Calculated properties

When WC (P213) is calculated with PBEsol, the V/N is 10 A^3/atom. Experiment gives WC (P-6m2) a volume of 10.38 Å³/atom (300 K, diffraction).
When Nb5Cr3 (P4/mmm) is calculated with r2SCAN, the density of states N(E) averaged over approximately EF ± 0.2 eV is 0.998 states/eV per atom.